According to HSE06 fit to orders, murdochite-type MnNi<sub>6</sub>O<sub>8</sub> (Fm-3m) (transition: Curie) has a Curie-Weiss temperature by the fit to orders in HSE06 of -321 K. At the r2SCAN level, Ba2FeUO6 (Fm-3m) shows a shear modulus of 72 GPa and a Young's modulus of 185 GPa. According to r2SCAN+U, Cr<sub>2</sub>FeLi<sub>3</sub>O<sub>6</sub> (C2/m) has a volume of 8.9 Å³ per atom. According to r2SCAN, the (310) surface of Zr2S (Pnnm) has a surface energy of 1.49 J/m². At the r2SCAN+rVV10 level, CsSe<sub>4</sub> (P2<sub>1</sub>/c) shows a volume of 31.3 Å³ per atom. In the lab, CsSe4 (Pbcm) shows a volume of 33.06 Å³/atom (diffraction). At the r2SCAN+DMFT at 600 K with a fixed double counting, paramagnetic level, Al<sub>3</sub>Fe<sub>4</sub>Si (P4/mmm) shows a paramagnet's gap by DMFT of 0.0 eV, a largest instantaneous local moment along one axis by DMFT of 1.96 μB and a paramagnet's largest lasting local moment along one axis by DMFT of 1.28 μB. At the r2SCAN+rVV10 level, MgSrBaAs<sub>2</sub>(130) surface (Cmc2<sub>1</sub>) shows a surface energy of 0.77 J/m². At the PBEsol level, Ga<sub>6</sub>Cr<sub>2</sub>Zr<sub>3</sub> (Pmmn) shows a volume of 16.1 Å³ per atom. At the r2SCAN level, CrCsN<sub>2</sub>(111) surface (Fd-3m) shows a surface energy of 0.55 J/m². According to r2SCAN+rVV10, chalcopyrite magnesium silicon diphosphide has a shear modulus of 37 GPa and a Young's modulus of 96 GPa. At the r2SCAN level, CdMg<sub>2</sub>Se<sub>3</sub> (Cc) shows a volume of 27.0 Å³ per atom. According to r2SCAN, Ruddlesden-Popper Zr<sub>2</sub>Ba<sub>3</sub>S<sub>7</sub> (I4/mmm) has a shear modulus of 34 GPa and a Young's modulus of 86 GPa. As measured, Zr2Ba3S7 (P42/mnm) has a Young's modulus of 69 GPa (nanoindentation of a single crystal).